Calculated properties

## monoclinic ferrous orthotitanate [C2/m]
r2SCAN+U results
total magnetic moment per atom: 1.14 μ_B/atom
measured: Fe2TiO4 (spinel, Fd-3m): saturation moment per atom = 0.0514 μB

## Na26YNb7O32 [P1]
DFT-r2SCAN results
ΔH_f: -2.34 eV per atom

## L-antimony(III) oxide fluoride
rev-vdW-DF2 results
mean atomic volume: 17.7 Å3/atom
measured: volume = 16.62 Å³/atom (diffraction)

## tetragonal Al₂ZnSiP₄ [I-42m]
DFT-HSE06 results
calculated minimum direct band gap: 2.15 eV